Mg2Cd2HgS5 (space group R3m) by PBEsol => calculated band gap 0.87 eV
Na2MnCl4 (space group Pbam), no spin by r2SCAN => calculated band gap 0.00 eV
TiVC2 (space group R-3m) by r²SCAN+rVV10 => calculated band gap 0.00 eV
Nb5MoC3N3 (space group P3m1), (0001) biaxial strain, ε = +0.75% by r2SCAN => calculated band gap 0.00 eV
CoAl (space group R-3m), spins alternating (11-20) planes by PBEsol => calculated band gap 0.00 eV; vs expt.: CoAl (Pm-3m): band gap = 0 eV (metallic, no gap)
CdZnS2 (space group R3m) by HSE06@PBE => calculated band gap 2.23 eV
BaCaHf2O6 (space group P4/mmm), at p = 9 GPa by PBE => calculated band gap 3.75 eV
B3PAsSb (space group P3m1) by HSE06 => calculated band gap 1.11 eV
Ru2Cu3 (space group R-3m), -1.5% biaxial strain in the (0001) plane by PBEsol => calculated band gap 0.00 eV
ordered ZnS0.5Se0.5 (space group R3m) by HSE06@PBE => calculated band gap 2.58 eV
Ga4TeSeS2 (space group P3m1) by PBE+D3 => calculated band gap 0.38 eV
ordered Ba0.5Ca0.5F2 (space group P4/mmm), (001) biaxial strain, ε = +1% by HSE06@PBE => calculated band gap 8.31 eV
TlI (thallium iodide) (space group Pm-3m), lattice fixed to that of CsI by GW (G0W0 from LDA) => calculated band gap 3.35 eV; vs expt.: unstrained TlI (Cmcm): band gap = 2.87 eV (single crystal, 2 K, polarised reflectance)
Ge3SiO8 (space group C2), -1.6% biaxial strain in the (010) plane by HSE06@PBE => calculated band gap 5.50 eV
LuPtSn2 (space group P4/mmm) by vdW-DF-cx => calculated band gap 0.00 eV
BaCdTe2 (space group R-3m), at p = 6 GPa by PBE0@PBE => calculated band gap 2.57 eV